DFT results

r²SCAN+rVV10 gives the Mo(Sr) defect in antiferrodistortive SrTiO3 (1 out of 8) (remark: doubtful: the moment doesn't fit the electron count, so bands are partly filled on this k-mesh) a total spin moment m_s of the cell of 3.806 μ_B and a maximum local spin moment of 2.035 μ_B.
SCAN gives the V(Al)⁰ defect in RuRhAlSi in F-43m, No. 216 (32-atom supercell, referenced to the pure elements) (remark: doubtful: it includes the strain energy of another functional's geometry) a defect formation enthalpy ΔH_f of 1.12 eV.
r²SCAN+D3(BJ) gives the (110) surface of BaVS3 in C2221 (22.9 Å film) a conduction band minimum below the vacuum level of 3.39 eV.
LDA predicts that the Fe(Ru) defect in 4H-BaRuO3 in P63/mmc, No. 194 (1 out of 8) (remark: doubtful: it includes the strain energy of another functional's geometry) has a substitutional energy of -0.22 eV.
MACE-MPA-0 (machine-learned potential) predicts that Mn3Pd7 in C2/m, No. 12 (remark: not the ground state) has a Hill shear modulus of 53.64 GPa, an isotropic Young's modulus in the Voigt–Reuss–Hill (VRH) scheme of 142.5 GPa, a Hill-averaged Poisson ratio of 0.329, a v_L (polycrystal) of 4.625 km/s, a polycrystalline shear wave velocity of 2.337 km/s and a Debye temperature Θ_D from the average sound velocity of 313.6 K.
PET-OMAD-S (machine-learned potential) gives Pt4In in I4/m an elastic constant C44 of 57.98 GPa, a Hill-averaged Poisson ratio of 0.396, a v_L (polycrystal) of 3.828 km/s, a polycrystalline shear wave velocity of 1.591 km/s and a Debye temperature Θ_D from the average sound velocity of 213.5 K.
HSE06 predicts that a (100) slab of Cs2Rb2OAt2 in I4/mmm, No. 139 (14.2 Å thick) has an IP of 3.40 eV.
HSE06 gives IrAgBi2O8 in P2/m, No. 10 a D(E) averaged from about 0.4 eV below to about 0.4 eV above E_F of 0.346 states/eV per atom.
Stillinger-Weber (force field) gives Cd2Zn3Hg3S6Se2 in P1, No. 1 a Hill shear modulus of 28.90 GPa, an isotropic Young's modulus in the Voigt–Reuss–Hill (VRH) scheme of 75.95 GPa, a highest Γ-point phonon frequency of the simulation cell of 422.2 cm^-1, an energy relative to the composition-weighted average of CdZn3S3Se and CdHg3S3Se in their Cm forms of 5.237 meV per atom, a Hill-averaged Poisson ratio of 0.314 and a v_L (polycrystal) of 4.212 km/s.
HSE06 predicts that the (10-10) surface of YbCuBi in P63mc (15.9 Å film) has a theoretical E_g of 0.00 eV.
PBEsol gives the Nb(i)⁰ defect in Ba2TiNbO6 in P4/mmm, No. 123 (30-atom supercell, referenced to the pure elements) (remark: doubtful: two programs disagree under PBEsol) a defect formation enthalpy ΔH_f of 6.90 eV.
r2SCAN predicts that the O(Br) defect in hexagonal LaBr3 (8.33% O substitution) has a total spin moment m_s of the cell of 1 μ_B and a maximum local spin moment of 0.506 μ_B.
r²SCAN+rVV10 predicts that the Co(Pd) defect in RhPdGa in I4mm, No. 107 (1 out of 9) has a substitutional energy of 0.76 eV.
r2SCAN predicts that the Pt(Cu) defect (4-fold site) in Ba2MgCu3Sb4 in C222, No. 21 (1 out of 9) has a D(E) averaged from about 0.4 eV below to about 0.4 eV above E_F of 0.230 states/eV per atom.
HISS gives the Pb(Ta) defect in TaMo6 in R-3, No. 148 (1 out of 5) a D(E) averaged from about 0.4 eV below to about 0.4 eV above E_F of 0.404 states/eV per atom.
MACE-MPA-0 (machine-learned potential) predicts that a (110) slab of Ti3AuAl2 in P4/mmm, No. 123 (6.0 Å thick) has a surface energy of 1.60 J/m2.
TASK gives a (100) slab of SrCl4 in P-1, No. 2 (15.3 Å thick) an IP of 7.73 eV.
HSEsol gives a (101) slab of RhAuIn4 in P4/mmm, No. 123 (11.1 Å thick) a theoretical E_g of 0.00 eV.
SG4 gives Ba8Te2SeSI4 in Immm a theoretical E_g of 0.00 eV.
PET-OMat-S (machine-learned potential) predicts that the Sc(Zr) defect in Hf4ZrCu in P4/mmm, No. 123 (1 out of 4) has a substitutional energy of 0.08 eV.
r2SCAN predicts that HfPd5Si in Cmmm, No. 65 has an average volume per atom of 15.5 Å^3/atom.
SevenNet-l3i5+D3(BJ) (machine-learned potential) predicts that the Se(P) defect (next to 4 Al) in InGaAl2P4 in P2221, No. 17 (1 out of 16) has a substitutional energy of -0.54 eV.
PBEsol gives a (100) slab of Y5SnS4 in I4/m, No. 87 (13.3 Å thick) (remark: doubtful) a D(E) averaged from about 0.2 eV below to about 0.2 eV above E_F of 0.457 states/eV per atom.
HSEsol predicts that ilmenite-type ZnSnO3 in R-3, No. 148 has a theoretical E_g of 3.17 eV. As measured, it has an optical gap of 3.7 eV (at an unstated temperature, by optical absorption).
PET-OMAD-S (machine-learned potential) gives BaSrGe3 in Cmcm, No. 63 an incompressibility of 40 GPa.
r2SCAN gives the O(i)⁰ defect in ordered InP0.375As0.625 in R3m, No. 160 (supercell of 48 atoms) a maximum displacement of a host atom from its unrelaxed position of 0.644 Å.
r²SCAN+SOC gives a (11-20) slab of VPdS2 in P-6m2, No. 187 (6.1 Å thick) a theoretical E_g of 0.00 eV.
HSE06 gives In2GaAl2As5 in I-4m2, No. 119 a theoretical largest energy gap near the Fermi level of 1.287 eV and a theoretical HOMO-LUMO gap of 1.287 eV.
r2SCAN predicts that V5Pd in C2/m has a lattice constant a of 9.424 Å, a b of 3.042 Å, a c of 5.936 Å, a D_calc of 7.437 g/cm3, a mean nearest-neighbour distance of 2.555 Å and a conventional unit-cell parameter β of 108.7 °.
rVV10 predicts that the Sr(Pb)⁰ defect in SrPb2O2Cl2 in C2/m, No. 12 (28-atom supercell, referenced to the pure elements) has a defect formation enthalpy ΔH_f of -3.56 eV.
PBEsol gives the Co(Ni) defect (site 2 of 4) in Ni9Si2Sb in P4/mmm, No. 123 (11.1% Co substitution) a D(E) averaged from about 0.4 eV below to about 0.4 eV above E_F of 0.735 states/eV per atom.
r2SCAN predicts that a (001) slab of CaRhP in P213, No. 198 (12.3 Å thick) has a D(E) averaged from about 0.2 eV below to about 0.2 eV above E_F of 0.464 states/eV per atom.